Crystal, Space group, Case, Theory, Remark, Result, experiment
MoO3, P6/mmm, -, PET-OMAD-S (machine-learned potential), -, average volume per atom 15 A^3/atom, MoO3 (Pnma): volume = 12.69 Å³/atom (diffraction)
rutile SnO2, P42/mnm, "neutral interstitial H atom, under +3% of biaxial strain in the (001) plane, 24-atom cell", GGA-PBE, -, calculated width of the largest electronic gap close to EF 0.833 eV; calculated electronic gap between occupied and empty levels 0.000 eV, SnO2 (P42/mnm): band gap = 3.7 eV (n-type)
Li2VAlO4, -, "(100) film, about 10 Å thick (on the ordered crystal's own axes)", r²SCAN, -, CBM depth below vacuum 2.2 eV, -
TiSc2SiO7, Cm, -, PBE+U, -, ΔE_mix vs. C2/m Sc2Si2O7 and C2/m Sc2Ti2O7 7.013 meV/atom, -
ordered NiGe0.5Si0.5, P21, "(100)-oriented surface, 9.1 Å film", RPBE, -, calculated VBM–CBM gap 0.0 eV, -
NaLiNb2Br12, Pc, "sheet, 2 layers", PBE+D3(BJ), doubtful, electron effective mass 1.72 m₀, -
NiCoSi4, C2/m, "(001)-oriented surface, 19.3 Å film", GGA-PBEsol, -, nearest-neighbor distance averaged over all atoms 2.287 angstrom; film thickness t from the outermost nuclear positions 18.35 angstrom; shortest interatomic distance d_min 2.246 angstrom, -
Zr2AlN, P63/mmc, "(10-10) surface, 14.0 Å film", GGA-PBEsol, -, nearest-neighbor distance averaged over all atoms 2.389 angstrom; film thickness t from the outermost nuclear positions 12.52 angstrom; shortest interatomic distance d_min 2.181 angstrom, -